DFT results

| Crystal | Symmetry | System | Method | Average volume per atom [A^3/atom] | lab value |
|---|---|---|---|---|---|
| Br2 F2 Pt1 | #65 | - | DFT (LDA) | 17 | - |
| niobium | - | +1% equibiaxial strain in (001) | DFT-r2SCAN | 18 | unstrained Nb (Im-3m): volume = 18.07 Å³/atom (diffraction) |
| D022 NbGa3 | - | uniaxial strain ε = +1.6% along [001] | DFT-PBEsol | 16 | unstrained NbGa3 (I4/mmm): volume = 15.69 Å³/atom (diffraction) |
| Co2 F2 O1 Se2 Sr2 | #139 | at 12 GPa | DFT-HSE06 | 14 | - |